Computed values

r2SCAN gives trigonal BiMnRuO6 in P-31c a largest atomic magnetic moment of 2.44 μ_B, a saturation magnetization of 0.00 T and an energy by which FM order is favored over the best competing order of -92.5 meV per magnetic atom.
r2SCAN+U gives Li3NiOF3 in P4/mmm a largest atomic magnetic moment of 1.67 μ_B, a saturation magnetization of 0.00 T and an energy by which FM order is favored over the best competing order of -88 meV per magnetic atom.
r2SCAN predicts that tetragonal CaGdMg2Au4 in P4/mmm has a largest atomic magnetic moment of 7.10 μ_B, a saturation magnetization of 0.52 T, an absolute spin polarisation at the Fermi level of 2 % and an energy by which FM order is favored over the best competing order of 4 meV per magnetic atom.
r2SCAN+U gives triclinic BaFe2(PO4)2 in P1 a largest atomic magnetic moment of 3.47 μ_B, a saturation magnetization of 0.00 T and an energy by which FM order is favored over the best competing order of -8 meV per magnetic atom. As measured, BaFe2(PO4)2 (R-3) has an ordered moment of 5 μB (for Fe, powder neutron diffraction).
PBE predicts that Fe2Zn in Fd-3m has a largest atomic magnetic moment of 1.97 μ_B, a saturation magnetization of 1.18 T, an absolute spin polarisation at the Fermi level of 14 % and an energy by which FM order is favored over the best competing order of 27 meV per magnetic atom.
r2SCAN predicts that Sr2LaRuO6 in P21 has a largest atomic magnetic moment of 1.58 μ_B, a saturation magnetization of 0.00 T and an energy by which FM order is favored over the best competing order of -10 meV per magnetic atom.
r2SCAN gives orthorhombic Sr4Fe4O11 in Pmmm a largest atomic magnetic moment of 3.44 μ_B, a saturation magnetization of 0.00 T, an absolute spin polarisation at the Fermi level of 0.0 % and an energy by which FM order is favored over the best competing order of -4 meV per magnetic atom. Measurements on Sr4Fe4O11 (orthorhombic oxygen-vacancy-ordered perovskite, Cmmm) find an ordered moment of 3.55 μB (powder, for Fe, neutron diffraction).
r2SCAN predicts that tetragonal Na2Mn2OS2 in I4/mmm has a largest atomic magnetic moment of 3.93 μ_B, a saturation magnetization of 0.00 T and an energy by which FM order is favored over the best competing order of -155 meV per magnetic atom.
HSE06 predicts that orthorhombic Ra2LaReO6 in Ima2 (remark: the magnetic order is undecided) has a largest atomic magnetic moment of 0.44 μ_B and a saturation magnetization of 0.00 T.
r2SCAN+U gives tetragonal Ac4NiMn3O12 in P4/m a largest atomic magnetic moment of 3.43 μ_B, a saturation magnetization of 0.61 T, an absolute spin polarisation at the Fermi level of 100 % and an energy by which FM order is favored over the best competing order of 50 meV per magnetic atom.
r2SCAN gives cubic Co3PtN in Pm-3m a largest atomic magnetic moment of 1.70 μ_B, a saturation magnetization of 1.20 T, an absolute spin polarisation at the Fermi level of 84 % and an energy by which FM order is favored over the best competing order of 81.4 meV per magnetic atom.
r2SCAN gives rhombohedral Mn3Fe3O8 in R-3m a largest atomic magnetic moment of 3.85 μ_B, a saturation magnetization of 0.70 T, an absolute spin polarisation at the Fermi level of 96 % and an energy by which FM order is favored over the best competing order of -363 meV per magnetic atom.
r2SCAN predicts that tetragonal CsCaCo4As4 in P4/mmm has a largest atomic magnetic moment of 1.01 μ_B, a saturation magnetization of 0.00 T, an absolute spin polarisation at the Fermi level of 0.0 % and an energy by which FM order is favored over the best competing order of -20 meV per magnetic atom.
r2SCAN+U gives YCrO4 in I41/amd a largest atomic magnetic moment of 0.80 μ_B, a saturation magnetization of 0.15 T and an energy by which FM order is favored over the best competing order of 5 meV per magnetic atom.
r2SCAN+U gives CrCl3 in P63/mcm a largest atomic magnetic moment of 2.70 μ_B, a saturation magnetization of 0.00 T and an energy by which FM order is favored over the best competing order of -45 meV per magnetic atom. Experimentally, CrCl3 (R-3) has an ordered moment of 2.86 μB (single crystal, for Cr, 5.5 K, single-crystal neutron diffraction). Experimentally, CrCl3 (phase not stated) has a saturation magnetisation of 0.388 T.
PBE gives monoclinic CoMoCl5 in C2/m a largest atomic magnetic moment of 2.28 μ_B, a saturation magnetization of 0.00 T and an energy by which FM order is favored over the best competing order of -55 meV per magnetic atom.